DFT (PBEsol) run on PtMoSe3Te, freestanding sheet (remark: doubtful) finished: VBM depth below vacuum = 5.36 eV
DFT-LDA run on W3TaS7Se (P3m1, #156), on the lattice of W3VS7Se finished: electronic DOS in a window of about ±0.4 eV centered on the Fermi energy = 0.181 states/eV per atom
PBE+D3(BJ) run on rhombohedral SbI3, +3% biaxial strain in the (0001) plane finished: εs = 16.9; vs expt.: unstrained SbI3 (R-3): static permittivity = 9.1 (at 375 MHz)
MACE-MPA-0 (machine-learned potential) run on CaZn2PAs (P3m1, #156) finished: lowest q = 0 optical phonon frequency ν_opt (minus sign if imaginary) = 76.44 cm-1
rev-vdW-DF2 run on ZrTi3O8 (P-4m2, #115), -3.6% biaxial strain in the (110) plane finished: theoretical electronic band gap = 1.81 eV
MACE-MPA-0 (machine-learned potential) run on La2NiTiO6 (P4/mmm, #123) (remark: without LO-TO splitting) finished: maximum zone-center phonon frequency (no LO-TO splitting) = 668 cm-1
HSE06 hybrid DFT run on CdI2, freestanding sheet finished: theoretical electronic band gap = 3.77 eV
optB88-vdW run on WReS2Se2 (P-6m2), at 2 GPa finished: magnetic moment = 0.06 Bohr magnetons per atom
PET-OMat-S+D3(BJ) (machine-learned potential) run on Ga4AlP2As3 (R3m), -1.5% biaxial strain in the (0001) plane finished: mean atomic volume = 21.3 A^3/atom
DFT (PBE) run on LaSnScTiO6 (F-43m, #216) finished: enthalpy of formation = -2.82 eV atom⁻¹
DFT (PBEsol) run on CsTlP2S6 (Imm2, #44), +1.2% biaxial strain in the (100) plane finished: theoretical smallest direct gap = 1.674 eV
DFT (PBEsol) run on Ta (Im-3m, #229) finished: c44 = 75.91 GPa, Poisson's ratio (Hill) = 0.349, longitudinal wave velocity of the polycrystalline aggregate = 4.198 km/s, isotropic aggregate VS = 2.024 km/s, Debye temperature from elastic wave velocities = 259.9 K; vs expt.: C44 = 82 GPa (bcc), Poisson's ratio = 0.351 (bcc), longitudinal speed of sound = 4.158 km/s (cubic, 0 K), transverse speed of sound = 2.03 km/s, Debye temperature = 240 K (compiled low-temperature limit)
DFT (PBE) run on GaAlN2 (R3m, #160) finished: Debye temperature from elastic wave velocities = 723.1 K
MACE-MPA-0 (machine-learned potential) run on Cs2AuBiBr6 (P4/mmm) finished: enthalpy of formation = -1.18 eV atom⁻¹
DFT (PBEsol) run on CaGeSe3, sheet (remark: doubtful) finished: work function φ = 6.61 eV
MACE-MPA-0+D3(BJ) (machine-learned potential) run on BaSrHfTiO6 (Pmmm, #47) finished: mean atomic volume = 13.4 A^3/atom
DFT-LDA run on In5GaN6 (Cm, #8), -1.6% uniaxial strain along [001] finished: distance from N to its farthest first-shell neighbor = 2.160 angstrom, average transverse strain = 0.545 %
r2SCAN meta-GGA run on Ni3Sb2O7 (Cmc21, #36) finished: magnetic moment = 0.00 Bohr magnetons per atom
HSE06 hybrid DFT run on ZrPt3S4Se4 (P2/m, #10) finished: theoretical electronic band gap = 0.59 eV
HSE06@PBE run on Ca2AuN (Fm-3m, #225), at 5 GPa finished: theoretical electronic band gap = 0.93 eV
GFN1-xTB (tight binding) run on GeSi4C5 (I-4m2, #119), +2.4% biaxial strain in the (001) plane, other dimensions held (remark: doubtful) finished: hole effective mass (harmonic mean over directions) = 0.700 mₑ
MACE-MPA-0 (machine-learned potential) run on NaLaHf2Se6 (Amm2, #38) (remark: without LO-TO splitting) finished: maximum zone-center phonon frequency (no LO-TO splitting) = 239 cm-1
PW91 run on zinc-blende BP, +2.4% biaxial strain in the (001) plane, other dimensions held finished: strain energy per atom = 15.61 meV per atom, direction-averaged in-plane stress σip (positive for tension) = 9.024 GPa
PBE+D3(BJ) run on HfPtSe2Te2 (Pm, #6) finished: electronic DOS in a window of about ±0.2 eV centered on the Fermi energy = 0.238 states/eV per atom, direction-averaged ωp = 1.781 eV